formula & symmetry & system & method & remark & result & experiment \\
\hline
monoclinic Mg$_{2}$Cd$_{4}$S$_{3}$Se$_{3}$ & Cm & - & PBEsol & - & theoretical direct band gap 0.549 eV & - \\
monoclinic SnI$_{3}$ & C2/m & - & LDA & - & theoretical direct band gap 1.587 eV & - \\
trigonal Ba$_{3}$HfZrTiO$_{9}$ & P3m1 & - & PBEsol & - & theoretical direct band gap 2.771 eV & - \\
monoclinic Ca$_{4}$Si$_{2}$Se$_{7}$S & Pm & - & r²SCAN & - & theoretical direct band gap 2.855 eV & - \\
hexagonal HfS$_{2}$ (hafnium disulfide) & P6$_{3}$mc & - & LDA (VWN) & - & theoretical direct band gap 1.734 eV & - \\
monoclinic TiPtSSe$_{3}$ & Pm & - & HSE06+D3(BJ) & - & theoretical direct band gap 0.743 eV & - \\
rhombohedral MgTe (magnesium telluride) & R$\bar{3}$m & -1% [11$\bar{2}$0] uniaxial strain & DSH & - & theoretical direct band gap 3.691 eV & unstrained MgTe (F-43m): band gap 3.5 eV (quoted in the Experimental column of Table 1) \\
NaScCdH6 & P-6 & - & MGGAC & - & theoretical direct band gap 3.755 eV & - \\
cubic LiScAuAl & F$\bar{4}$3m & lattice fixed to that of LiScAuGa & LDA & - & theoretical direct band gap 1.273 eV & - \\
trigonal Si$_{6}$GeC$_{5}$ & P31m & +1.5% shear, axes [1$\bar{1}$00] and [0001] & B1WC & - & theoretical direct band gap 2.331 eV & - \\
trigonal YSc$_{4}$InN$_{6}$ & P$\bar{3}$m1 & - & vdW-DF-C09 & - & theoretical direct band gap 1.159 eV & - \\
orthorhombic CaO$_{3}$ & Aea2 & - & PBEsol & - & theoretical direct band gap 2.365 eV & - \\
tetragonal LiBaSb & P4/nmm & - & HSE06 & - & theoretical direct band gap 0.816 eV & - \\
triclinic LuMoO$_{4}$F & P$\bar{1}$ & - & HSE06 & - & theoretical direct band gap 5.598 eV & - \\
cubic ZrPtGe & F$\bar{4}$3m & - & HSEsol & - & theoretical direct band gap 2.447 eV & - \\
pyrite-type SiN$_{2}$ & - & +2% [111] uniaxial strain & M05 & - & theoretical direct band gap 7.746 eV & - \\
orthorhombic ZnGeO$_{3}$ (zinc metagermanate) & Amm2 & - & HSEsol & - & theoretical direct band gap 3.196 eV & - \\
rhombohedral C$_{5}$P$_{4}$ & R3c & P = 0.5 GPa & HSE06+D3(BJ) & - & theoretical direct band gap 3.371 eV & - \\
B1 magnesium selenide & - & +1.8% shear, axes [110] and [001] & SCAN+rVV10 & - & theoretical direct band gap 3.355 eV & unstrained MgSe (zinc blende, F-43m): band gap 4.05 eV (300 K) \\
Te & P3121 & - & vdW-DF3-opt1 & doubtful: it relaxed to a cell whose proportions differ from the given one's by over 8% & theoretical direct band gap 0.053 eV & band gap 0.33 eV (hexagonal) \\
cubic Ba$_{2}$ZrTiO$_{6}$ & Fm$\bar{3}$m & +1.5% [111] uniaxial strain & r²SCAN & - & theoretical direct band gap 2.744 eV & - \\
Sr6Ca2N4Se & R3m & +0.8% biaxial strain in the (0001) plane & HSE06 & - & theoretical direct band gap 0.796 eV; energy difference ΔE with respect to the unstrained lattice 0.819 meV/atom; avg. in-plane stress (+ = tension) 0.607 GPa & - \\
WSnO4 & Pnna & +0.75% biaxial strain in the (100) plane & HSE06 & doubtful: two programs disagree under PBEsol & theoretical direct band gap 2.471 eV & unstrained WSnO4 (β, cubic, P213): band gap 2.6 eV \\
orthorhombic HfZrGe$_{2}$O$_{8}$ & Cmmm & - & LDA & - & theoretical direct band gap 1.401 eV & - \\